Computed values

trigonal Sn2NbCa3O9 [P-3m1] | DFT-HSE06 (remark: doubtful: the run may have ended in a false, metastable or unconverged electronic or spin state) | lowest zone-centre optic mode frequency (negative when imaginary): -194.3 cm^-1
monoclinic ordered Mg0.8Zn0.2O [C2/m] | AM05 | conduction-band effective mass: 0.32 m₀
CuHg2GaTeS3 [P1] | DFT (LDA) | alloy formation enthalpy from the I-4 parent compounds CuHg2GaTe4 and CuHg2GaS4: 22.19 meV/atom
orthorhombic InAl4As3Bi2 [Imm2] | DFT-r2SCAN | ΔH_f: -0.29 eV/atom
orthorhombic ZnSnMg2O4 [Pmm2] | DFT-r2SCAN (remark: without LO-TO splitting) | top zone-centre optical mode: 558 cm^-1
rhombohedral Fe2O3 [R-3c] | r2SCAN+SOC (remark: doubtful) | largest orbital moment magnitude on any atom: 0.028 μ_B
hexagonal CuCaB [P-6m2] | PET-OMat-S (machine-learned potential) | single-crystal elastic constant C44: 37.40 GPa | Hill-averaged Poisson ratio: 0.337 | polycrystalline P-wave velocity: 5.382 km/s | transverse sound velocity v_t of the polycrystalline aggregate: 2.667 km/s | Debye temperature (elastic): 353.1 K
monoclinic MoHfTi2C4 [P2/m] | AM05 | electronic density of states near the Fermi level (within about 0.2 eV): 0.373 states/eV per atom
cubic In2NiPd [Fm-3m] | SCAN | electronic density of states near the Fermi level (within about 0.2 eV): 0.387 states/eV per atom | Fermi velocity averaged over the Fermi surface: 9.045 10⁵ m/s
cubic SrBa2SeO6 [Fm-3m] | DD-r2SCANH | calculated direct gap E_g,dir: 5.804 eV
cubic ScCs2O6Cl [Fm-3m] | optB88-vdW | average volume per atom: 14.6 Å^3/atom
rhombohedral AlPt3Hf2 [R-3m] | DFT-r2SCAN | electronic density of states near the Fermi level (within about 0.2 eV): 0.800 states/eV per atom | isotropically averaged Drude plasma energy: 3.215 eV | intraband plasma frequency ω_p (E ∥ ab): 3.044 eV | Drude ħω_p (c-axis component): 3.532 eV | (ρλ)_avg over directions: 15.83 10⁻¹⁶ Ω m² | (ρλ)_ab: 17.27 10⁻¹⁶ Ω m²
trigonal BAl2P2As [P3m1] | DFT-PBEsol | single-crystal elastic constant C13: 51.22 GPa | single-crystal elastic constant C33: 222.6 GPa | single-crystal elastic constant C44: 44.60 GPa | Hill-averaged Poisson ratio: 0.266 | empirical Vickers hardness estimate: 7.728 GPa | polycrystalline P-wave velocity: 7.229 km/s
trigonal TiSi2C3 [P3m1], at 5 GPa | SCAN | average volume per atom: 10.9 Å^3/atom
tetragonal ordered AlP0.8As0.2 [I-4m2], -3.6% [100] uniaxial strain | DFT-PBEsol | lowest zone-centre optic mode frequency (negative when imaginary): 79.98 cm^-1 | directionally averaged lattice thermal conductivity κ_L at 300 K: 38.39 W m-1 K-1 | lattice thermal conductivity perpendicular to the c axis at 300 K: 44.49 W m-1 K-1 | average lattice thermal conductivity of the isotopically pure crystal at 300 K: 38.39 W m-1 K-1
tetragonal GaCdZnNaO4 [I-4] | DFT-PBEsol | ΔH_f: -1.58 eV/atom
monoclinic HfSe3 [P21/m], under biaxial strain of -1.5% in the (001) plane, other dimensions fixed | r2SCAN+D3(BJ) | calculated direct gap E_g,dir: 0.610 eV
tetragonal PVO4 [I41/amd] | DFT (LDA) | electronic density of states near the Fermi level (within about 0.4 eV): 0.422 states/eV per atom | spin polarization near E_F: 99.98 % | maximum site-projected spin moment: 1.808 μ_B; vs measured: PVO4 (Cmcm): ordered moment = 0.8 μB (for V, 2 K, neutron powder diffraction)
tetragonal Ag2Na2Cl3Br [P4/mmm] | DFT-PBEsol | orientationally averaged effective hole mass (harmonic average): 0.543 m₀ | arithmetic mean of the Voigt and Reuss shear moduli: 12.67 GPa | Hill Young's modulus E_H: 34.26 GPa | highest zone-center phonon frequency of the computed cell: 213.3 cm^-1 | alloy formation enthalpy from the Pm-3m parent compounds Na4Cl3Br and Ag4Cl3Br: 8.382 meV/atom | Hill-averaged Poisson ratio: 0.352
orthorhombic Sn4Ga2Co2SrBa [Amm2], in the unit cell of BaSrPt2Ga2Sn4 | DFT-r2SCAN | electronic density of states near the Fermi level (within about 0.2 eV): 0.640 states/eV per atom
hexagonal ordered Si0.5Sn0.5 [P63mc] | DFT-HSE06 (remark: without LO-TO splitting) | top zone-centre optical mode: 359 cm^-1
monoclinic ordered AlP0.625Sb0.375 [Pm], (010)-plane biaxial strain: +2.25% | MACE-MPA-0+D3(BJ) (machine-learned potential) | lowest zone-centre optic mode frequency (negative when imaginary): 48.56 cm^-1
tetragonal In2Au [P4/mmm], in the unit cell of PdIn2 | AM05 | electronic density of states near the Fermi level (within about 0.2 eV): 0.273 states/eV per atom
orthorhombic ordered Ga0.2Al0.8N [Imm2] | DFT-r2SCAN | calculated direct gap E_g,dir: 3.781 eV
tetragonal SnSi2 [I-4m2], at 2 GPa | DFT-PBEsol (remark: without LO-TO splitting) | top zone-centre optical mode: 449 cm^-1
Rb2Mg2AsBi [P4mm] | DFT-PBEsol (remark: doubtful) | isotropically averaged refractive index n(λ → ∞): 3.089
alpha-NiS | MACE-MPA-0 (machine-learned potential) | average volume per atom: 13.5 Å^3/atom; vs measured: volume = 13.71 Å³/atom (300 K, diffraction)
trigonal AcLi2NaP2 [P-3m1], (0001)-plane biaxial strain: -4.5% | DFT-r2SCAN (remark: without LO-TO splitting) | top zone-centre optical mode: 431 cm^-1
tetragonal Li2KF3 [I4/mmm] | DFT-PBEsol (remark: doubtful: the cell is unstable against strain in DFT) | single-crystal elastic constant C11: 56.83 GPa | single-crystal elastic constant C12: 101.5 GPa | single-crystal elastic constant C13: 15.22 GPa | single-crystal elastic constant C33: 90.59 GPa | single-crystal elastic constant C44: 17.76 GPa
trigonal Sn3S5Se [P31m] | rVV10 (remark: without LO-TO splitting) | top zone-centre optical mode: 303 cm^-1
rhombohedral SnAl2MgO6 [R3] | rigid-ion Morse (force field) | lowest zone-centre optic mode frequency (negative when imaginary): 217.2 cm^-1
Cd4SnSe5 [I4/mmm] | DFT-PBEsol | bulk modulus B: 67 GPa